Simulation summary

We ran r2SCAN-D4//ωB97X-D3(BJ) on the reaction in which gaseous Ir(acac)(CO)2 and BCl3 swap ligands to produce gaseous IrCl(CO)2 and BCl2OC(CH3)(CHC(CH3)(O)) (acac: acetylacetonate) (remark: not checked against measurements) and found that its TS enthalpy at 298 K relative to separated reactants (singlet pathway, step 1 of 2) is 6.3 kJ mol⁻¹.

We ran CCSD(T)//ωB97X-D3(BJ) on the gas-phase dissociative ionization e⁻ + Al(vinyl)Cl → AlCl⁺ + C2H3 + 2 e⁻ (remark: not checked against measurements) and found that its thermochemical threshold at 0 K is 11.02 eV.

We ran HSE06 on r2SCAN geometries on an O atom (neighbours Ga at 1.85 Å (which has 3 O), Zn at 2.11 Å (5 O), Zn at 2.15 Å (5 O), In at 2.30 Å (5 O); 2.78 Å from the defect) at an O vacancy (charge +1; the missing O was bonded to 2 In, 1 Ga and 1 Zn; nearest metals Ga at 1.8 Å, Zn at 1.9 Å, In at 2.7 Å, In at 2.8 Å and Zn at 3.3 Å) in amorphous 2:1:2 indium-gallium-zinc oxide (remark: a learned potential made the glass; this form is never the stable one in HSE06) and found that its integrated s spin density within the atom's PAW sphere is 0.004 electrons and its p-electron spin moment of the atom within its PAW sphere is 0.042 electrons.

When the reaction O-[C4H12NSi]* + Ru(EtCp)2 → O-Ru(EtCp)* + [C4H12NSi]EtCp (Ru(EtCp)2 = bis(ethylcyclopentadienyl)ruthenium) at a full inhibitor layer of bis(dimethylamino)dimethylsilane (bound by SiMe2(NMe2)2 + H* → SiC4H12N* + C2H7N; 1.4 per nm²) on Cu2O(100) with 5.6 bridging OH per nm² (a model of copper's native oxide) (1.43 nm² cell, gas at 10 Pa) is calculated with transition-state theory on optB88-vdW//r2SCAN+rVV10 (remark: not checked against measurements; from a constrained structure, not a true saddle; with estimated vibrations), the log10 k_fwd (k_fwd in s⁻¹, adsorbed reactant) at 250 °C is -29.1.

When cubic Laves phase Al2Lu (Fd-3m) is calculated with RPBE, the lattice parameter a is 7.8137 Å. In the lab, it shows a = 7.744 Å (powder XRD).

When CO adsorbed on the nitrogen-terminated (10-11) face of epsilon-phase TaN is calculated with RPBE//rev-vdW-DF2 (remark: the same calculation in rev-vdW-DF2 missed its lab check on binding energies), the harmonic Gibbs free energy of adsorption at 10 Pa and 200 °C is 0.02 eV, the harmonic Gibbs free energy of adsorption at 10 Pa and 300 °C is 0.28 eV and the harmonic Gibbs free energy of adsorption at 10 Pa and 400 °C is 0.53 eV.

When the gas-phase reaction of CuCl with HI giving the oxidative-addition product CuHClI is calculated with ωB97M-V//ωB97X-D3(BJ) (remark: this method missed its lab check on transition metals' reaction enthalpies; a species has a lower, rearranged form; a species is a high-lying triplet, not what would really form), the enthalpy of reaction at 298 K is 115.7 kJ mol⁻¹, the Gibbs free energy of the products relative to the reactants at 100 °C and 1 bar is 155.6 kJ mol⁻¹, the Gibbs free energy of the products relative to the reactants at 200 °C and 1 bar is 166.3 kJ mol⁻¹, the Gibbs free energy of the products relative to the reactants at 300 °C and 1 bar is 176.9 kJ mol⁻¹ and the Gibbs free energy of the products relative to the reactants at 400 °C and 1 bar is 187.4 kJ mol⁻¹.

When a Cl atom (bonded to Ru of the surface) of intact adsorbed SOCl2 on bare RuAl(110) (coverage 1.00 per nm²) is calculated with PBEsol ΔSCF on r2SCAN+rVV10 geometries (remark: not checked against measurements; partly dissociated, with a bond stretched by over 18%; at best metastable, as a reacted form is lower), the chemical shift of the chlorine 2p3/2 binding energy relative to chlorine bonded to sulfur in SOCl2 vapour, corrected by adding the work function of the adsorbate-free surface is -3.68 eV.

When adsorbed Ta(C2H5)Cl4 + adsorbed H → adsorbed TaCl4 + adsorbed C2H6 on Al-terminated Al3Ta(110) is calculated with harmonic transition-state theory on optB88-vdW//rev-vdW-DF2 (remark: the same calculation in rev-vdW-DF2 missed its lab check on barriers; the program warned about an electronic state), the log10 of the backward rate constant in site⁻¹ s⁻¹ at 300 °C and unit coverages is -3.9.

We ran LAK on r2SCAN geometries on ZnO (space group P63mc) doped with 1.2×10²¹ cm⁻³ Ti (2.78% of the Zn sublattice) (neutral dopants in a periodic supercell, undoped r2SCAN lattice parameters, without SOC) (remark: the same calculation in HSE06 missed its lab check) and found that its EF relative to the VB edge is 3.028 eV, its shift of the absorption edge to higher energy is 1.775 eV, its electron optical mass is 0.595 mₑ and its Drude plasma frequency is 2.33 eV.

We ran r2SCAN-D4//PBE0-D3(BJ) on the gas-phase reaction GaF3(thf) → GaF3 + THF (thf: tetrahydrofuran) (remark: this method missed its lab check) and found that its bond dissociation enthalpy at 298 K is 137.7 kJ mol⁻¹.

We ran transition-state theory on RPBE with r2SCAN+rVV10's prefactor on a single Cu adatom on Mo(110) with Mg in a quarter of its top layer (remark: not checked against measurements; the added element's arrangement is assumed) and found that its rate constant k_hop(25 °C) per path, easiest direction is 610 s⁻¹, its rate constant k_hop(100 °C) per path, easiest direction is 59000 s⁻¹, its rate constant k_hop(250 °C) per path, easiest direction is 1.1e+07 s⁻¹ and its rate constant k_hop(400 °C) per path, easiest direction is 1.9e+08 s⁻¹.

We ran hybrid DFT (HSE06) on ruthenium at the titanium position (RuTi) in Pb2ZrTiO6 (R3m) and found that its E_ZPL (hole capture, initial charge -1) is 2.09 eV, its structural relaxation energy after a defect of charge -1 captures a hole is 0.76 eV, its average phonon energy ⟨ħω⟩ for hole trapping at a defect of charge -1 is 74 meV, its classical barrier for nonradiative hole capture in charge state -1 is 0.59 eV, its emission peak energy for radiative hole capture in charge state -1 is 1.34 eV and its PL band width W(300 K) for hole capture by the -1 state is 0.59 eV.

We ran rev-vdW-DF2 on r2SCAN+rVV10 geometries on the reaction Ge-O + HF → Ge-F + H-O of one molecule with one Ge-O bond in amorphous GeO2 (at one 1.73 Å bond picked for a low transition state, with the attacked Ge bonded to 4 O, and the leaving O to 2 Ge at an angle of 130° to the bond) (remark: not checked against measurements; a learned potential made the glass) and found that its initial-state energy (molecule next to the bond) referenced to the free gas and the bare glass is -0.50 eV.

We ran r2SCAN+rVV10//rev-vdW-DF2 on the bond-breaking step that turns adsorbed CH3CNCH3 into adsorbed CH3CNCH2 plus hydrogen adatom on Ni/Si-terminated NiSi(111) (remark: the same calculation in rev-vdW-DF2 missed its lab check; the surface itself rearranges) and found that its forward activation barrier from the adsorbed reactant is 1.28 eV.

We ran harmonic transition-state theory on optB88-vdW//rev-vdW-DF2 on the decomposition of adsorbed cyclo[CH(SiH)CHCHCHCH] to adsorbed cyclo[CH(Si)CHCHCHCH] and adsorbed H on Si-terminated RhSi(011) (MnP structure type, cell axes b < a < c) (remark: the same calculation in rev-vdW-DF2 missed its lab check on barriers) and found that its log10 kf(200 °C) in s⁻¹ is 8.8, its log10 kf(300 °C) in s⁻¹ is 9.6, its log10 kf(400 °C) in s⁻¹ is 10.2 and its log10 of the backward rate constant in site⁻¹ s⁻¹ at 300 °C and unit coverages is 11.7.

We ran rev-vdW-DF2//PBE0-D3(BJ) on the gas-phase reaction Al(C2H5)I2 → AlI2 + C2H5 (remark: not checked against measurements) and found that its reaction enthalpy at 298 K is 286.6 kJ mol⁻¹.

We ran r2SCAN+rVV10//rev-vdW-DF2 on decomposition of surface-bound SiFCH3 to SiCH3* and F* on Ru/Si-terminated CsCl-type RuSi (110) (remark: not checked against measurements) and found that its ΔE_rxn (species adsorbed separately) is 0.75 eV.

When bis(tert-butylimido)bis(dimethylamido)molybdenum adsorbed on a full inhibitor layer of aniline (bound by aniline + OH* → C6H6N* + H2O; 4.5 per nm²), less one molecule per cell, on amorphous Al2O3 with 7.2 OH per nm² (1.11 nm² cell) is calculated with transition-state theory on r2SCAN+rVV10 (remark: not checked against measurements; crowded by its periodic images; one patch of a glass that a learned potential made; the slab has a lower form; with estimated vibrations), the Arrhenius Ea for molecular desorption at 250 °C is 0.75 eV, the log10 of the attempt frequency for molecular desorption in s⁻¹ at 250 °C is 19.7, the 150 °C rate constant for desorption as the intact molecule, as log10(k/s⁻¹) is 10.8 and the 250 °C rate constant for desorption as the intact molecule, as log10(k/s⁻¹) is 12.5.

We ran r2SCAN ΔSCF on r2SCAN+rVV10 geometries on an N atom (bonded to 2 C and Si, and to Ru of the surface) of intact adsorbed trimethyl(pyrrolidino)silane on bare Ru(0001) slab (adsorbed at an areal density of 0.99/nm²) (remark: not checked against measurements) and found that its core-level N 1s binding-energy shift (relative to N bonded to 2 C and Si in gaseous SiMe3(NC4H8), after adding the adsorbate-free surface's work function) is 0.78 eV, its initial-state part of the N 1s shift (relative to N bonded to 2 C and Si in gaseous SiMe3(NC4H8), after adding the adsorbate-free surface's work function) is 3.24 eV and its final-state (screening) part of the N 1s shift (relative to N bonded to 2 C and Si in gaseous SiMe3(NC4H8), after adding the adsorbate-free surface's work function) is -2.46 eV.

When the reaction Si-C + H2 → Si-H + H-C of one molecule with one Si-C bond in organosilicate glass (SiCOH) with CH2 as a quarter of its bridges (modelled as Si32C16O48H32) (at one 1.88 Å bond picked for a low transition state, with the attacked Si bonded to 1 O and 3 C, and the leaving C to 2 H and 2 Si at angles of 107°, 108° and 117° to the bond) is calculated with r2SCAN+rVV10 (remark: the glass is a bond-switching model; other bonds change too), the transition-state ΔZPE with respect to the free molecule and the bare glass is 0.14 eV.

When the reaction cyclo[CH(SiI3)CHCHCHCH]* → cyclo[CH(SiI2)CHCHCHCH]* + I* on Si-terminated IrSi(011) (axes b < a < c) is calculated with r2SCAN+rVV10//rev-vdW-DF2 (remark: not checked against measurements), the ΔE_rxn (species adsorbed separately) is -2.32 eV.

We ran ωB97M-V/SMD//B3LYP-D4 on the fifth transition state in the aqueous cleavage of the Si-N bond of SiF3-NH2 (a cluster model of silicon nitride) by OH⁻ (3 further explicit waters, etchant at 1 mol/L, associative path; at this point: Si-N breaks) and found that its Si–N(leaving group) Wiberg bond index is 0.09, its q_IAO(central Si) is 2.02 e and its leaving N atom charge (IAO) is -0.85 e.

We ran HSE06 on r2SCAN geometries on a Zn atom (bonded to 4 O at 1.88 to 2.06 Å) in indium zinc oxide (amorphous, 1 In per 1 Zn) (quenched structure 4, no defects) (remark: such values missed their lab check; a learned potential made the glass) and found that its ⁶⁷Zn NMR quadrupolar coupling parameter C_Q is -32.5 MHz.